DFT results

Compound & Space group & Case & Theory & Result & experimental value \\
\hline
Cs$_2$Ga$_2$As$_2$O & #12 & shear strain of +6.75% between the [100] and [010] directions & PBEsol+D3 & theoretical minimum direct band gap 1.052 eV & - \\
Sc5Co4Ni & P4/mmm & +0.8% uniaxial strain along [100] & HISS & density of states N(E) averaged over approximately E$_F$ ± 0.2 eV 0.313 states/eV per atom; near-E$_F$ spin polarization 18.85 %; max. atomic spin moment m$_s$ 1.576 μ_B; strain energy 0.553 meV/atom; σ$_{uniaxial}$ (tensile > 0) 1.218 GPa & - \\
ZrCdGa2 & P4/mmm & - & HSE06 & theoretical energy gap 0.00 eV & - \\
YVO4 & I41/amd & - & r2SCAN-L & theoretical energy gap 2.97 eV & band gap = 3.8 eV (zircon, single crystal, optical absorption and reflectance) \\